DFT results

## Ba₂PdO₃ (No. 71), (010) facet, 8.3 Å thick layer
r2SCAN+rVV10 results
electron affinity (EA): 2.7 eV

## ScAl₃O₆ (No. 8)
MACE-MPA-0 (machine-learned potential) results
Γ-point frequency of the computational cell's topmost phonon branch: 792.3 cm⁻¹

## Y₂Sc₃AlN₆ (No. 12), neutral V_N defect (site 1 of 2), 36 atoms/cell
GGA-PBE results
average outward breathing displacement of the defect's nearest neighbours: 0.087 Å
largest host-atom relaxation distance: 0.197 Å

## 4H-CdI₂, nanosheet, 1-layer-thick film
DFT-LDA results
theoretical VBM–CBM gap: 2.3 eV
lab value: CdI2 (P63mc): band gap 3.2 eV (an indirect gap, at an unstated temperature, by optical absorption, on a single crystal)

## HfSiC₂ (No. 160), In_Si defect, 14.3% In doping
PBE0 results
theoretical electronic gap between occupied and empty levels: 0.000 eV

## Li₂ZnGe (No. 216), (110) facet, 10.8 Å thick layer
GGA-PBE results
DOS near E_F (about ±0.2 eV): 0.152 states/eV per atom

## ZrTi3N4 (C2/m)
MACE-MPA-0 (machine-learned potential) results
formation energy from the elements: -1.7 eV per atom

## w-AlN, neutral Oᵢ defect, 36-atom supercell, N-rich conditions
LAK results
remark: doubtful: it includes the strain energy of another functional's geometry
defect formation enthalpy ΔH_f: 1.4 eV